Computed values

InGa2N2Bi (P3m1) by PET-OMAD-S (machine-learned potential) => V/N 18.0 Å³/atom
MoP (Cmcm) by optB88-vdW => electronic density of states near the Fermi level (within about 0.2 eV) 0.609 states/eV per atom, mean Fermi speed 5.034 10⁵ m/s
2H-WSe$_{2}$ (P6$_{3}$/mmc, hexagonal), uniaxial strain ∥ [11-20]: +3% by CHGNet 0.3.0+D3(BJ) (machine-learned potential) (remark: without LO-TO splitting) => top zone-centre optical mode 284 cm^-1; vs lab value: unstrained WSe2 (P63/mmc): highest zone-centre phonon = 310 cm⁻¹ (resonant Raman scattering)
GdB$_{6}$ (Pm-3m, cubic) by MACE-MPA-0 (machine-learned potential) => formation enthalpy -0.47 eV per atom